Calculated properties

HSEsol run on HgCdSe₂ (#160), (0001) biaxial strain, ε = -1% finished: calculated band gap = 0.42 eV
DFT-r2SCAN run on InAl₃N₄ (#8), uniaxial [010] strain of +1.5%, laterally clamped finished: calculated band gap = 2.78 eV
HSE06@PBE run on AlBiS₃ (#161) finished: calculated band gap = 2.02 eV
rSCAN run on antifluorite Li₂Te (#225) finished: calculated band gap = 2.89 eV
r²SCAN+rVV10 run on B₄AlNP₄ (#160) finished: calculated band gap = 1.35 eV
rev-vdW-DF2 run on Li2MgIn (Fm-3m) finished: calculated band gap = 0.00 eV
HSE06@PBE run on Cs2Sn2Br3I3 (Pmmm), -1.5% biaxial strain in the (001) plane finished: calculated band gap = 0.70 eV [experimental value: unstrained Cs2Sn2Br3I3 (alloy, Pm-3m): band gap 1.56 eV (diffuse reflectance)]
HSE03 run on wurtzite AlN, +1.5% biaxial strain in (0001), no Poisson relaxation finished: calculated band gap = 4.94 eV [experimental value: unstrained AlN (hexagonal, P63mc): band gap 6.0 eV]
DFT-HSE06 run on Zn₂Mg₅O₇ (#71) finished: calculated band gap = 4.43 eV
GW (G0W0@PBE) run on tetragonal HfO₂, uniaxial [100] strain of +1.6%, laterally clamped finished: calculated band gap = 6.05 eV [experimental value: unstrained HfO2 (phase not stated): band gap 6.0 eV]
DFT-PBE run on SnSe, nanosheet, lattice fixed to that of GeSe finished: calculated band gap = 0.71 eV
B3LYP run on TiSiO₄ (#3), under +4.5% shear between [100] and [001] finished: calculated band gap = 6.02 eV
HSE06@PBE run on hexagonal GeSb₄Te₇, (0001) biaxial strain, ε = +1.2% (remark: doubtful: the step to a band edge, which was taken from another method's bands, may not hold here) finished: calculated band gap = 0.25 eV [experimental value: GeSb4Te7 (amorphous): optical gap 0.5 eV (film, optical transmission)]
DFT (LDA) run on Na₂O (#224) finished: calculated band gap = 0.63 eV
DFT-r2SCAN run on Ga₃PAs₂ (#156) finished: calculated band gap = 1.29 eV
DFT-HSE06 run on BiBe₂I (#156) finished: calculated band gap = 0.30 eV
DFT-PBEsol run on HfGeO₄ (#119) finished: calculated band gap = 3.03 eV
DFT (LDA) run on 2H-SiGe, -0.75% uniaxial strain parallel to [1-100] finished: calculated band gap = 0.29 eV [experimental value: Si0.5Ge0.5 (alloy, amorphous): optical gap 1.45 eV (film, hydrogenated a-Si,Ge:H, about 50 at.% Ge, glow discharge, Tauc plot)]
HSE06@PBE run on Ge₄SSe₃ (#6), +1% uniaxial strain parallel to [001] (remark: doubtful: the step to a band edge, which was taken from another method's bands, may not hold here) finished: calculated band gap = 1.21 eV [experimental value: GeS0.25Se0.75 (alloy, Pnma): band gap 1.27 eV (nanostructure, diffuse reflectance)]
SCAN run on Hf2ZrVO8 (Cmmm), -3.6% biaxial strain in the (001) plane, other dimensions held finished: calculated band gap = 0.54 eV
DFT-r2SCAN run on MoC2 (P6222) finished: calculated band gap = 0.00 eV
HSE06@PBE run on wurtzite BP (P63mc), +2% biaxial strain in the (0001) plane, other dimensions held finished: calculated band gap = 1.87 eV [experimental value: unstrained BP (F-43m): band gap 2.0 eV (298 K)]
DFT-PBEsol run on β-V₂N (#162), uniaxial [11-20] strain of +1%, laterally clamped finished: calculated band gap = 0.00 eV
GW (G0W0@PBE) run on Ag₂SiF₆ (#225) finished: calculated band gap = 5.53 eV
PW91 run on Cu₂Sb (#129) finished: calculated band gap = 0.00 eV [experimental value: band gap 0 eV (a metal, no gap)]
WC run on Sn₃AgAu (#5), under +1.2% shear between [001] and [010] finished: calculated band gap = 0.00 eV
GFN1-xTB (tight binding) run on GeSi₂N₄ (#6), (001) biaxial strain, ε = +0.8% finished: calculated band gap = 3.70 eV
DFT-PBEsol run on HfZrBa₂O₆ (#123) finished: calculated band gap = 3.23 eV
DFT-PBE run on CdMg₂Cu₃Sb₄ (#111), under an applied pressure of 2 GPa finished: calculated band gap = 0.00 eV
DFT-HSE06 run on low quartz (SiO₂), (0001) biaxial strain, ε = -2% finished: calculated band gap = 7.79 eV [experimental value: unstrained SiO2 (hexagonal, P3121): band gap 8.9 eV (direct)]
r²SCAN+rVV10 run on Ti₂SrBaO₆ (#225) finished: calculated band gap = 2.18 eV [experimental value: Ti2SrBaO6 (alloy, Pm-3m): band gap 3.46 eV (film, optical absorption edge)]
DFT-HSE06 run on Cd₂STe (#8), (010) biaxial strain, ε = +3% finished: calculated band gap = 0.69 eV